{"formula": "BaLuP2O8", "sg": "P-3m1", "case": "under biaxial strain of -2% in the (0001) plane", "xc": "HSE03+SOC", "V/N [Å³ per atom]": 16}
{"formula": "LiMgPtSb", "sg": "F-43m", "xc": "DFT-PBEsol", "V/N [Å³ per atom]": 17}
{"formula": "Ti8C2N3", "sg": "C2/m", "case": "under biaxial strain of +0.75% in the (001) plane", "xc": "GFN1-xTB (tight binding)", "V/N [Å³ per atom]": 12}
{"formula": "Cd4Se3Te", "sg": "R3m", "xc": "PET-MAD-S 1.6 (machine-learned potential)", "V/N [Å³ per atom]": 30}
{"formula": "InGa2Se4", "sg": "P-42m", "xc": "DFT (LDA)", "remark": "doubtful: it relaxed to a cell whose proportions differ from the given one's by over 8%", "V/N [Å³ per atom]": 26}
{"formula": "MgPd4Ag4", "sg": "I4/mmm", "case": "+1.5% biaxial strain in the (110) plane", "xc": "DFT-PBEsol", "V/N [Å³ per atom]": 16}
{"formula": "WMoC", "sg": "Pca21", "case": "uniaxial strain ∥ [001]: -1.6%", "xc": "DFT-PBEsol", "V/N [Å³ per atom]": 12}
{"formula": "MgCd3STe3", "sg": "R3m", "xc": "DFT-PBEsol", "V/N [Å³ per atom]": 32}
{"formula": "CuPtNi2Al2", "sg": "Amm2", "case": "uniaxial strain ∥ [001]: +1.6%", "xc": "EAM (force field)", "V/N [Å³ per atom]": 13}
{"formula": "La2Ir3RhGe4", "sg": "P-4m2", "case": "at p = 5 GPa", "xc": "DFT-r2SCAN", "V/N [Å³ per atom]": 18}
{"formula": "NbCo4Al3", "sg": "I4/mmm", "case": "under biaxial strain of -2% in the (001) plane", "xc": "MACE-MPA-0 (machine-learned potential)", "V/N [Å³ per atom]": 12}
{"formula": "Pb3Mg3SSe5", "sg": "P3m1", "xc": "DFT-r2SCAN", "V/N [Å³ per atom]": 24}
{"formula": "MgIrLi2", "sg": "P4/mmm", "xc": "DFT-PBEsol", "V/N [Å³ per atom]": 15}
{"formula": "NiRhAl2", "sg": "Fm-3m", "xc": "DFT-HSE06", "V/N [Å³ per atom]": 13}
{"formula": "NbW7", "sg": "P4/mmm", "xc": "DFT-r2SCAN", "V/N [Å³ per atom]": 16}
{"formula": "Ge3SSe5", "sg": "P31m", "xc": "rev-vdW-DF2", "V/N [Å³ per atom]": 22}
{"formula": "AgFeBr2I2", "sg": "C2", "xc": "MACE-MPA-0 (machine-learned potential)", "remark": "doubtful: it relaxed to a cell whose proportions differ from the given one's by over 8%", "V/N [Å³ per atom]": 39}
{"formula": "Ru6Cd5P", "sg": "Immm", "case": "at p = 20 GPa", "xc": "DFT-r2SCAN", "V/N [Å³ per atom]": 14}
{"formula": "Mg2PbSnSe4", "sg": "P2/m", "xc": "DFT-PBEsol", "V/N [Å³ per atom]": 24}
{"formula": "Co2PdGeSi2", "sg": "P4/mmm", "case": "at p = 3 GPa", "xc": "DFT-PBEsol", "V/N [Å³ per atom]": 12}
{"formula": "KLi2LaBi2", "sg": "P-3m1", "xc": "DFT-HSE06", "V/N [Å³ per atom]": 31}
{"formula": "Zr2MoAg", "sg": "P4/mmm", "xc": "DFT-r2SCAN", "V/N [Å³ per atom]": 19}
{"formula": "SnSe", "sg": "I4/m", "case": "at 1 GPa", "xc": "DFT-HSE06", "V/N [Å³ per atom]": 32, "experiment": "SnSe (Fm-3m) at ambient pressure: volume = 27.27 Å³/atom (diffraction)"}
{"formula": "Sb2AsS2", "sg": "C2/m", "case": "under biaxial strain of +2.25% in the (001) plane", "xc": "HSE06+D3", "V/N [Å³ per atom]": 25, "experiment": "unstrained Sb2AsS2 (C2/m): volume = 24.04 Å³/atom (diffraction)"}
{"formula": "ordered MgS0.25Se0.75", "sg": "Amm2", "xc": "DFT-PBEsol", "V/N [Å³ per atom]": 25}
{"formula": "CaRhCl6", "sg": "R-3", "xc": "DFT-PBEsol", "V/N [Å³ per atom]": 23}
{"formula": "Na2InGaTe4", "sg": "Amm2", "xc": "DFT-PBEsol", "V/N [Å³ per atom]": 36}
{"formula": "FrKNaBi", "sg": "P-3m1", "xc": "r²SCAN+D3(BJ)+SOC", "V/N [Å³ per atom]": 44}
{"formula": "W2Ru2Cu3Ni", "sg": "Pmmm", "xc": "MACE-MPA-0 (machine-learned potential)", "V/N [Å³ per atom]": 13}
{"formula": "InSH", "sg": "P-6m2", "xc": "PET-OMAD-S (machine-learned potential)", "V/N [Å³ per atom]": 14}
{"formula": "TaCu6Al5", "sg": "Cmmm", "xc": "PET-MAD-S 1.6 (machine-learned potential)", "V/N [Å³ per atom]": 13}
{"formula": "Ti2GeN", "sg": "R-3m", "xc": "PET-MAD-S 1.6 (machine-learned potential)", "V/N [Å³ per atom]": 13}